| Compound | Symmetry | System | Method | Volume [Å³/atom] | expt. |
|---|---|---|---|---|---|
| hexagonal Ti₄NiGaN₂ | #187 | -0.5% [1-100] uniaxial strain | PET-OMat-S (machine-learned potential) | 12.5 | - |
| Ca2MoSeO8 | I-4 | - | DFT-PBEsol | 12.5 | - |
| monoclinic TiMnO₄ | #14 | - | SevenNet-0 (machine-learned potential) | 10.2 | - |
| rhombohedral InBiS₂ | #166 | +0.8% (0001) biaxial strain | DFT-PBEsol | 25.4 | - |
| monoclinic AgZnGaS₃ | #8 | - | DFT (r2SCAN) | 20.8 | - |
| trigonal CuPt₄Ag₃ | #156 | - | DFT-PBEsol | 15.1 | - |
| trigonal ordered Mg₀.₁₂₅Cd₀.₅Zn₀.₃₇₅S | #156 | - | MACE-MPA-0 (machine-learned potential) | 23.6 | - |
| rhombohedral NaZn₄As₃ | #166 | -0.8% [11-20] uniaxial strain | PET-OMat-S (machine-learned potential) | 21.1 | unstrained NaZn4As3 (R-3m): volume 20.61 Å³/atom (200 K, diffraction) |
| tetragonal LiCoC₄O₄ | #119 | - | hybrid DFT (HSE06) | 13.8 | - |
| tetragonal BaMn₂Ge₂ | #139 | (100)-layered antiferromagnetic order | vdW-DF2 | 24.1 | - |
| monoclinic Cd₂Zr₃O₈ | #12 | +1.5% (010) biaxial strain | PET-MAD-S 1.6 (machine-learned potential) | 14.4 | - |
| tetragonal KLaZr₂O₆ | #123 | - | DFT-PBEsol | 13.9 | - |